| Formula | Space group | System | Method | Calculated VBM–CBM gap [eV] | measured |
|---|---|---|---|---|---|
| hcp cesium | - | - | MS2 | 0.00 | Cs (phase not stated): band gap = 0 eV (metallic, no gap) |
| ScTaNb2Mn2 | No. 44 | -1% biaxial strain in the (001) plane | DFT-PBE | 0.00 | - |
| Hf2ZrSiO8 | Cm | at 7.5 GPa | HSE06@PBE | 5.46 | - |
| LaIr3 | No. 166 | +2% uniaxial strain along [1-100] | DFT-PBEsol | 0.00 | unstrained LaIr3 (R-3m): band gap = 0 eV (a metal, no gap) |